r2SCAN meta-GGA gives Al2PSb (Pmc21) a theoretical band gap Eg of 1.17 eV. vdW-DF-cx gives MgZn₃O₄ (#65) ([100] axis strained uniaxially by -2.4%) a theoretical band gap Eg of 1.43 eV. Measurements on Mg0.25Zn0.75O (alloy, wurtzite, P63mc) find a band gap of 3.8 eV (film, 300 K, optical absorption). r2SCAN meta-GGA gives Co₅Ni (#123) (lattice fixed to that of Rh₅Ni) (remark: without LO-TO splitting) a highest phonon wavenumber at q = 0 (without LO–TO splitting) of 190 cm⁻¹. BLYP predicts that V₂SiMoC₄ (#156) has a near-Fermi-level density of states (DOS, window half-width ≈ 0.2 eV) of 0.619 states/eV per atom. DFT (PBEsol) gives LaYMn2Fe2P4 (C222) an average volume per atom of 14.4 Å³/atom. DFT (PBEsol) gives GaAl₃As₂Bi₂ (#156) (lattice fixed to that of GaAl₃As₂Sb₂) a frequency of the lowest Γ-point optical mode (negative values denote imaginary frequencies) of 25.52 cm⁻¹. r2SCAN meta-GGA gives Hg₄Se₃Te (#160) an a of 4.443 Å, a unit-cell parameter c of 43.52 Å, a ρ of 7.814 g cm⁻³ and an avg. NN distance rNN of 2.693 Å. r2SCAN meta-GGA predicts that CsKRb₂Mg₄As₄ (#107) has a static relative permittivity of 10.7. GW (G0W0@HSE06) predicts that BaTa₂As₂O₁₁ (#166) (-1.2% biaxial strain parallel to (11-20)) has a theoretical band gap Eg of 5.25 eV. DFT-LDA predicts that rhombohedral lanthanum gallate has a static relative permittivity of 30.7. In the lab, LaGaO3 (orthorhombic perovskite, Pnma) shows a static permittivity of 26. r2SCAN meta-GGA gives InGaAsSb (P4mm) (+0.75% biaxial strain in the (001) plane) an a of 3.890 Å, a unit-cell parameter c of 6.938 Å, a ρ of 6.028 g cm⁻³, an avg. NN distance rNN of 2.657 Å, a shortest bond length from Ga to its first coordination sphere of 2.716 Å and a distance from Ga to its farthest first-shell neighbor of 2.793 Å. LC-ωPBE gives BaSrBiSbO₆ (#146) a frequency of the lowest Γ-point optical mode (negative values denote imaginary frequencies) of 53.18 cm⁻¹. TM predicts that Hf₄RhZn (#123) (+1% biaxial strain parallel to (001)) has an average volume per atom of 18.8 Å³/atom. SevenNet-l3i5 (machine-learned potential) gives yttrium fluoroselenide (YSeF) (#129) a bulk modulus K of 96 GPa. DFT (PBEsol) gives LaCoNiB₂ (#119) an intrinsic resistivity at 300 K of 15.9 μΩ cm. DFT (PBEsol) gives MgLa₂SiO₆ (#87) (+2.4% biaxial strain parallel to (001)) a frequency of the lowest Γ-point optical mode (negative values denote imaginary frequencies) of -88.05 cm⁻¹, an average ε∞ of 4.744, a zero-frequency electronic refractive index (directional average) of 2.178 and a Δn (ne − no) of 0.027.